PET-OMAD-S (machine-learned potential) predicts that AgCu6 (space group C2/m) has a lowest optical-branch frequency at the BZ center (negative for an imaginary mode) of 105.2 cm⁻¹.
GGA-PBEsol gives rock-salt YAs (space group Fm-3m) a density of electronic states g(E) within roughly 0.4 eV on either side of the Fermi level of 0.120 states/eV per atom.
In experiments on BiBaO2Cl (Cmcm), the band gap is 3.71 eV (powder, UV-vis diffuse reflectance). r2SCAN+D3(BJ) predicts that BiBaO₂Cl (space group Cmcm) has a calculated E_gap of 3.7 eV.
Experimentally, CuGaS2 (I-42d) has a volume of 18.72 Å³/atom (diffraction). PBE+D3(BJ) gives chalcopyrite copper gallium sulfide a cell volume per atom of 19 Å3/atom.
GGA-PBEsol predicts that a (11-20) slab of TaSiC₂ (space group P3m1) (6.4 Å thick film) has an electron affinity (EA) of 4.1 eV.
PBE+D3 predicts that a sheet of AlBP2 has an electron affinity (EA) of 3.5 eV.
AM05 gives ordered Hf₀.₅Zr₀.₂₅Ti₀.₂₅O₂ (space group P-42m) (remark: doubtful: it includes the strain energy of another functional's geometry) a mixing enthalpy with respect to Pban HfZrO₄ and Pban HfTiO₄ of -8.455 meV/atom.
r2SCAN+D3(BJ) gives a two-dimensional crystal of WNbS₄ (space group Cm) (1L) a cleavage energy Ecl of 0.5 J m⁻².
GGA-PBE predicts that a neutral nitrogen interstitial in epsilon-hafnium dihydride (24 atoms/cell) has a density of electronic states g(E) within roughly 0.4 eV on either side of the Fermi level of 0.260 states/eV per atom.
GGA-PBE gives the (11-20) surface of Cd2AsI (space group R3m) (9.0 Å film) an electron affinity (EA) of 3.9 eV.
LDA predicts that a neutral aluminum-site vacancy (5-fold site) in alumina (space group R3m) (35-atom supercell, O-rich conditions) (remark: doubtful: it includes the strain energy of another functional's geometry) has a formation energy of 3.8 eV.
optB88-vdW gives the (10-10) surface of ZrTa2C3 (space group P-3m1) (8.3 Å film) a calculated E_gap of 0.0 eV.
PBE+D3 predicts that a substitutional bismuth impurity in selenium (space group P3₁21) (1-in-27 replacement) (remark: doubtful: it includes the strain energy of another functional's geometry) has a substitution energy E_sub of -0.1 eV.
GGA-PBEsol predicts that GeSiN2O (space group P21) has an a of 5.370 Å, a cell length b of 4.987 Å and a cell parameter along the c axis of 5.386 Å.
GGA-PBEsol predicts that a (11-20) slab of Al₃CuAg (space group P3m1) (8.4 Å thick film) has a surface energy σ of 1.0 J m⁻².
GGA-PBEsol gives a (001) slab of Pt2Mo-type Ni₂V (space group Immm) (15.0 Å thick film) a surface energy σ of 3.1 J m⁻².
GGA-PBE gives a substitutional tantalum impurity at the molybdenum site in rutile molybdenum dioxide (1-in-8 replacement) an a of 4.704 Å, a cell parameter along the c axis of 3.185 Å, a ⟨dNN⟩ (dopant site, 6-fold coordination) of 2.011 Å and a ΔV_atom/V_atom of 0.964 %.
LAK predicts that a (11-20) slab of GaAl₃As₃Bi (space group R3m) (10.3 Å thick film) (remark: doubtful: it includes the strain energy of another functional's geometry) has a surface energy σ of 0.6 J m⁻².
GGA-PBEsol gives a neutral Si vacancy in 3C-SiC (space group F-43m) (54-atom cell, C-rich) a formation energy of 7.2 eV.
GGA-PBE gives a (110) slab of beta-PbLi (12.4 Å thick film) a vacuum work function of 3.7 eV.
In the lab, HfO2 (P21/c) shows a volume of 11.53 Å³/atom (diffraction). SevenNet-l3i5 (machine-learned potential) gives rutile hafnium oxide (space group P4₂/mnm) a cell volume per atom of 13 Å3/atom.
r²SCAN gives a (100) slab of Cu₂SrSb₂ (space group P4/nmm) (6.8 Å thick film) a surface energy σ of 0.6 J m⁻².
PET-OMAD-S (machine-learned potential) gives ordered AlAs₀.₇₅P₀.₂₅ (space group Pm) an isotropic aggregate VP of 5.654 km s⁻¹, an aggregate shear-wave velocity VS of 3.059 km s⁻¹ and a Debye temperature from elastic constants of 357.0 K.
GGA-PBE gives ScKSTe (space group R3m) a calculated E_gap of 0.7 eV.